Calculated properties

Q: What does vdW-DF-cx give for ScPdAs (F-43m)?
A: The calculated band gap is 0.5 eV.

Q: What does PBEsol give for Mn2OsSi (Pmmm) ((100) biaxial strain, ε = +1.2%) (remark: doubtful)?
A: The net moment is 0.5 μB per atom.

Task: estimate the PBEsol result for BaSrTe2 (R3m).
Answer: lowest optical phonon at the zone centre (negative if imaginary) 75.25 cm⁻¹

Task: estimate the optB88-vdW result for YHfIr2Al (I-4m2).
Answer: calculated band gap 0.0 eV

Q: What does SG4 give for strontium thioaluminate (SrAl2S4) (I422) (at the lattice parameters of BaAl2S4) (remark: without LO-TO splitting)?
A: The top optical phonon is 500 cm⁻¹.

Q: What does evGW@r²SCAN give for La2ZnNiO6 (R-3) (at the lattice parameters of La2ZnPtO6)?
A: The calculated band gap is 2.9 eV.

Task: estimate the r2SCAN result for Ir4Pt (I4/m).
Answer: density of states within about 0.4 eV of the Fermi level 1.019 states/eV per atom

Q: What does PBEsol+DMFT give for TiAuAl (F-43m)?
A: The calculated band gap is 0.6 eV.

Task: estimate the HSE06 result for TaW3Mo4 (Pmmm) ((100) biaxial strain, ε = +1.5%).
Answer: calculated band gap 0.0 eV

Q: What does PBEsol give for In2Al2N3Sb (Pm) ((100) biaxial strain, ε = -1.5%) (remark: doubtful)?
A: The energy relative to the unstrained cell is 4.349 meV/atom.

Task: estimate the DSH result for RbBrF (I4/mmm) (at the lattice parameters of RbIF).
Answer: calculated smallest direct gap 6.061 eV

Q: What does r2SCAN give for Pd2PtIn3 (P-3m1)?
A: The density of states within about 0.2 eV of the Fermi level is 0.310 states/eV per atom.

Task: estimate the LAK result for ordered Sr0.5Ca0.5O (R-3m) (remark: doubtful: it includes the strain energy of another functional's geometry).
Answer: energy of formation -3.1 eV per atom

Task: estimate the M06-SX result for Y2ScInN4 (Pmmm).
Answer: calculated band gap 2.0 eV

Q: What does HSE06 give for LaPt4Al3 (R-3m) ((11-20) biaxial strain, ε = +1.5%)?
A: The calculated band gap is 0.0 eV.

Q: What does r2SCAN give for rhombohedral BiAlO3 (R3c) (+2.4% biaxial strain in the (11-20) plane)?
A: The lattice constant a is 5.457 Å, the lattice constant c is 13.68 Å, the density is 8.160 g/cm³, the mean distance to the nearest neighbour is 1.949 Å, the shortest distance from Al to its first shell of neighbours is 1.869 Å and the longest distance from Al to its first shell of neighbours is 2.055 Å.
Experimentally, unstrained BiAlO3 (R3c) has a = 5.375, c = 13.391 Å (powder). Experimentally, unstrained BiAlO3 (perovskite, R3c) has a density of 8.201 g/cm³ (from unit-cell volume).